- TaPt<sub>2</sub> [Immm, No. 71], shear strain of +3.6% between the [100] and [010] directions: PET-MAD-S 1.6 (machine-learned potential) (remark: without LO-TO splitting) ω<sub>max</sub>(Γ) 167 cm⁻¹
- yttrium dialuminide [P6/mmm, No. 191]: MACE-MPA-0 (machine-learned potential) (remark: without LO-TO splitting) ω<sub>max</sub>(Γ) 342 cm⁻¹
- ZrSi2-type hafnium disilicide, under biaxial strain of +1.5% in the (010) plane, other dimensions fixed: r2SCAN (remark: without LO-TO splitting) ω<sub>max</sub>(Γ) 431 cm⁻¹
- ZrRhAg<sub>2</sub> [I4/mmm, No. 139]: LDA (remark: without LO-TO splitting) ω<sub>max</sub>(Γ) 222 cm⁻¹
- CuZr<sub>2</sub>Sb<sub>3</sub> [P-4m2, No. 115]: PBEsol (remark: without LO-TO splitting) ω<sub>max</sub>(Γ) 210 cm⁻¹
- Zr<sub>6</sub>Si<sub>2</sub>P [P-62m, No. 189]: PBEsol (remark: without LO-TO splitting) ω<sub>max</sub>(Γ) 393 cm⁻¹
- InAl<sub>2</sub>GaP<sub>2</sub>Sb<sub>2</sub> [Pm, No. 6]: HSE06 (remark: without LO-TO splitting) ω<sub>max</sub>(Γ) 436 cm⁻¹
- MgLaGa<sub>2</sub> [P4/mmm, No. 123]: optB88-vdW (remark: without LO-TO splitting) ω<sub>max</sub>(Γ) 223 cm⁻¹
- rutile stannic oxide [P4<sub>2</sub>/mnm, No. 136], +2.4% isotropic strain within the (110) plane: PBEsol (remark: without LO-TO splitting) ω<sub>max</sub>(Γ) 700 cm⁻¹; vs measured: unstrained SnO2 (rutile, P42/mnm): highest zone-centre phonon = 779.5 cm⁻¹ (powder, 80 K, Raman spectroscopy)
- Sr<sub>3</sub>Sc<sub>2</sub>O<sub>5</sub>S [P4/mmm, No. 123], +0.75% isotropic strain within the (001) plane: PBEsol (remark: without LO-TO splitting) ω<sub>max</sub>(Γ) 734 cm⁻¹
- MoWAu<sub>8</sub> [Cmmm, No. 65]: EAM (force field) (remark: without LO-TO splitting) ω<sub>max</sub>(Γ) 159 cm⁻¹
- Zn<sub>2</sub>STe [R3m, No. 160], shear strain of +1.8% between the [0001] and [1-100] directions: PBEsol (remark: without LO-TO splitting) ω<sub>max</sub>(Γ) 323 cm⁻¹
- NaCuC2 [P4/mmm]: MACE-MPA-0 (machine-learned potential) (remark: without LO-TO splitting) ω<sub>max</sub>(Γ) 1886 cm⁻¹
- Cu<sub>2</sub>ZnBr<sub>4</sub> [P-42m, No. 111]: HSE06 (remark: without LO-TO splitting) ω<sub>max</sub>(Γ) 202 cm⁻¹
- SrTe2 [C2/c]: r2SCAN (remark: without LO-TO splitting) ω<sub>max</sub>(Γ) 155 cm⁻¹
- MgZn<sub>4</sub>Se<sub>2</sub>Te<sub>3</sub> [R3m, No. 160], -1% [1-100] uniaxial strain: SevenNet-l3i5 (machine-learned potential) (remark: without LO-TO splitting) ω<sub>max</sub>(Γ) 264 cm⁻¹
- BeMgGeTe4 [I-4]: HSE06 (remark: without LO-TO splitting) ω<sub>max</sub>(Γ) 451 cm⁻¹
- Ba<sub>3</sub>La [I4/mmm, No. 139]: PBEsol (remark: without LO-TO splitting) ω<sub>max</sub>(Γ) 89 cm⁻¹
- Pt7Cu [Fm-3m]: r2SCAN (remark: without LO-TO splitting) ω<sub>max</sub>(Γ) 206 cm⁻¹
- GeBiTe<sub>2</sub>Se [C2, No. 5], under biaxial strain of +1% in the (001) plane, other dimensions fixed: r2SCAN+D3(BJ) (remark: without LO-TO splitting) ω<sub>max</sub>(Γ) 300 cm⁻¹
- L12 Ag<sub>3</sub>In: PBEsol (remark: without LO-TO splitting) ω<sub>max</sub>(Γ) 158 cm⁻¹
- Fe<sub>2</sub>NiGa [F-43m, No. 216], lattice parameters set to Fe<sub>2</sub>NiSi values: PBEsol (remark: without LO-TO splitting) ω<sub>max</sub>(Γ) 298 cm⁻¹
- NaPbTeF [P4/nmm, No. 129], at p = 6 GPa: PBEsol (remark: without LO-TO splitting) ω<sub>max</sub>(Γ) 292 cm⁻¹
- VNiSb [F-43m], at 2.5 GPa: CHGNet 0.3.0 (machine-learned potential) (remark: without LO-TO splitting) ω<sub>max</sub>(Γ) 136 cm⁻¹
- NaAl<sub>2</sub>S<sub>3</sub>I [Cm, No. 8]: r2SCAN (remark: without LO-TO splitting) ω<sub>max</sub>(Γ) 484 cm⁻¹
- Hf4PdCu [P4/mmm]: HSE06 (remark: without LO-TO splitting) ω<sub>max</sub>(Γ) 171 cm⁻¹
- Rb<sub>4</sub>SSe [R-3m, No. 166]: PET-OMAD-S (machine-learned potential) (remark: without LO-TO splitting) ω<sub>max</sub>(Γ) 160 cm⁻¹
- MgTi<sub>2</sub>Pd<sub>3</sub> [P4/mmm, No. 123]: PET-OMat-S (machine-learned potential) (remark: without LO-TO splitting) ω<sub>max</sub>(Γ) 255 cm⁻¹
- CrB-type nickel monoboride, shear strain of +6.75% between the [100] and [010] directions: r2SCAN (remark: without LO-TO splitting) ω<sub>max</sub>(Γ) 795 cm⁻¹
- Cs<sub>2</sub>GeP<sub>2</sub> [Ibam, No. 72], under biaxial strain of -3.6% in the (100) plane, other dimensions fixed: PBEsol (remark: without LO-TO splitting) ω<sub>max</sub>(Γ) 375 cm⁻¹
- ScGaCO [R-3m, No. 166]: SevenNet-0 (machine-learned potential) (remark: without LO-TO splitting) ω<sub>max</sub>(Γ) 580 cm⁻¹
- YVO4 [I41/amd], +3% shear strain between [001] and [100]: HISS+SOC (remark: without LO-TO splitting) ω<sub>max</sub>(Γ) 972 cm⁻¹; vs measured: unstrained YVO4 (I41/amd): highest zone-centre phonon = 891 cm⁻¹ (powder, FT-Raman)